Calculated properties

At the PBEsol+SOC level, the Al2CuRu (110) surface (P4/mmm) (10.7 Å thin film) shows a work function of 4.82 eV.
At the DFT (PBEsol) level, the MoRu (110) surface (Pm-3m) (11.0 Å thin film) shows a work function of 4.87 eV.
At the DFT (PBE) level, a nanosheet of STeW (P6_3mc) (4-layer stack) (remark: doubtful) shows a work function of 3.04 eV.
According to DFT (r2SCAN), the C5Ta2TiW2 (110) surface (I4/mmm) (8.8 Å thin film) has a work function of 3.77 eV.
According to DFT (r2SCAN), the NiPtSi2 (100) surface (Pmn2_1) (14.0 Å thin film) has a work function of 4.92 eV.
At the r²SCAN+rVV10 level, the Ag5CdMg4 (110) surface (P4/mmm) (9.5 Å thin film) shows a work function of 4.26 eV.
At the DFT (PBE) level, the (001) surface of rock-salt YBi (Fm-3m) (12.7 Å film) shows a work function of 3.99 eV.
According to DFT (PBE), the (110) surface of rock-salt NbC (Fm-3m) (14.3 Å film) has a work function of 3.88 eV. Experimentally, NbC (Fm-3m) has a work function of 3.8 eV.
At the RPBE level, a (11-20) film of CoAg (about 8 Å thick) shows a work function of 4.00 eV.
According to DFT (PBEsol), the KNi2Se2 (100) surface (I4/mmm) (5.8 Å thin film) has a work function of 3.79 eV.
According to DFT (PBE), the CoSiTi (001) surface (Pnma) (13.8 Å thin film) has a work function of 3.73 eV.
At the DFT (PBEsol) level, the (0001) surface of Pt2Sn3 (P63/mmc) (6.5 Å film) shows a work function of 3.93 eV.
According to DFT (LDA), the MnSb2Si (11-20) surface (P3m1) (6.0 Å thin film) has a work function of 4.95 eV.
At the DFT (PBE) level, a slab model of the (010) surface of titanium monosilicide (roughly 8 angstroms thick) shows a work function of 3.58 eV.
At the DFT (PBEsol) level, the PtSn4 (001) surface (Ccce) (9.6 Å thin film) shows a work function of 4.37 eV. In the lab, PtSn4 (orthorhombic PtSn4, Ccce) shows a work function of 4.7 eV (film, (010) face, photoemission secondary electron cut-off).
At the DFT (r2SCAN) level, the palladium (001) surface (5.9 Å thin film) shows a work function of 5.11 eV. Experiment gives Pd (fcc, Fm-3m) a work function of 4.97 eV (photoelectric).
At the DFT (PBE) level, the (010) surface of Ti2PtNiSi2 (P21/m) (5.6 Å film) shows a work function of 4.41 eV.
At the DFT (LDA) level, a nanosheet of S4SnTi (C2/m) (thickness 1 layer) shows a work function of 6.48 eV.
At the DFT (PBEsol) level, the AgLi2Pb (110) surface (F-43m) (4.7 Å thin film) shows a work function of 3.82 eV.
At the DFT (PBEsol) level, the (010) surface of NiAgCu2 (P21/m) (4.0 Å film) shows a work function of 4.52 eV.
According to DFT (PBEsol), the HgSn3 (0001) surface (P6_3/mmc) (8.2 Å thin film) has a work function of 3.86 eV.
According to DFT (PBE), the NbRu2Ta (110) surface (P4/mmm) (4.3 Å thin film) has a work function of 4.34 eV.
At the DFT (PBEsol) level, the AlBNSb (11-20) surface (R3m) (8.5 Å thin film) shows a work function of 4.30 eV.
According to DFT (PBE), the HgSr (110) surface (Pm-3m) (5.7 Å thin film) has a work function of 2.74 eV.